In the lab, Sc2Si2O7 (C2/m) shows a thermal conductivity of 9.3 W/(m K) (polycrystal, 295 K, steady-state thermoreflectance). r2SCAN predicts that thortveitite (Sc2Si2O7) [C2/m] (temperature: 300) has a lattice thermal conductivity κL in the c direction at 300 K from the phonon BTE with the r2SCAN functional of 10.86 W/mK.
r2SCAN+rVV10 gives Be3Al9C3N7 [R3m] (temperature: 300) a lattice thermal conductivity κL in the c direction at 300 K from the phonon BTE with the r2SCAN functional of 40.71 W/mK.